With PBEsol+D3, we obtain for a (10$\bar{1}$0)-oriented wurtzite InAs surface (d$_{slab}$ = 14.9 Å) a calculated smallest valence-to-conduction band gap at the same k-point of 0.525 eV. Experiment gives InAs (wurtzite, P63mc) a band gap of 0.44 eV (nanostructure, 300 K, polarized photocurrent spectroscopy).
With PBE+D3, we obtain for a (010)-oriented orthorhombic LiInSe$_2$ surface (d$_{slab}$ = 12.8 Å) a calculated smallest valence-to-conduction band gap at the same k-point of 1.793 eV. Measurements on bulk LiInSe2 (Pna21) find a band gap of 2.85 eV.